DFT (r2SCAN) gives the (010) AlGaIn2As4 surface (Cm) (slab thickness = 10.4 Å) an electron affinity χ of 4.14 eV.
DFT (PBE) predicts that InAl5N6 (P31m) has a length of lattice vector a of 5.542 Å, a cell length c of 5.148 Å, a crystal density of 4.048 g/cc, an average nearest-neighbour interatomic distance of 1.920 Å and a minimum interatomic distance of 1.877 Å.
DFT (PBEsol) gives Sn_Ga (site 4 of 5) in AlGa5AsSb5 (Cm) (dopant: Sn, 20%) a theoretical energy gap between occupied and unoccupied states of 0.000 eV.
DFT (PBE) gives neutral V_Si (site 7 of 9) in GeSi9 (Cm) (Si-rich limit, 30-atom supercell) a defect formation energy of 3.46 eV.
DFT (PBE) predicts that O_N (site 5 of 6) in AlGa2In3N6 (P3m1) (1/24 substitution) has a theoretical energy gap between occupied and unoccupied states of 0.000 eV.
HSE03 predicts that Ga5In3As8 (Amm2) has a theoretical band gap of 0.86 eV.
r2SCAN+rVV10 gives a sheet of C (R-3m) (1 layer thick) (remark: doubtful) a work function of 4.28 eV. Measurements on C (graphene monolayer, P63/mmc) find a work function of 4.47 eV (monolayer, UPS).
DFT (PBEsol) predicts that the (100) Zn4CdSe5 surface (I-4m2) (slab thickness = 4.0 Å) has an IP of 5.63 eV.
HSEsol gives the (10-10) hexagonal ZnTe surface (P63mc) (slab thickness = 11.3 Å) an IP of 5.80 eV. Measurements on ZnTe (phase not stated) find an ionisation energy of 5.76 eV (photothreshold).
DFT (PBEsol) predicts that the (100) Cu2Sb-type AlMnGe surface (slab thickness = 9.6 Å) has an average nearest-neighbour interatomic distance of 2.476 Å, a z_max − z_min of the slab's atomic positions of 8.019 Å and a minimum interatomic distance of 2.433 Å.
DFT (r2SCAN) predicts that Al_Ga in MAX-phase GaNb2C (dopant: Al, 25%) has an electronic density of states near the Fermi level (within about 0.4 eV) of 0.385 states/eV per atom.
r2SCAN+D4 gives Bi2Sb2Se3Te3 (Cm) (remark: doubtful: it includes the strain energy of another functional's geometry) a formation energy per atom of -0.25 eV per atom.
DFT (PBE) predicts that orthorhombic NiGe (Pnma) has an electronic density of states near the Fermi level (within about 0.2 eV) of 0.302 states/eV per atom.
RPBE predicts that the (010) surface of alpha-PbF2 (Pnma) (7.7 Å film) has a theoretical band gap of 4.43 eV. In the lab, bulk PbF2 (phase not stated) shows a band gap of 5.8 eV (300 K).
AM05 gives TiHgN2 (P3m1) a B0 of 136 GPa.
DFT (PBE) gives Pt6GaSn (P4/mmm) an electronic density of states near the Fermi level (within about 0.4 eV) of 0.451 states/eV per atom.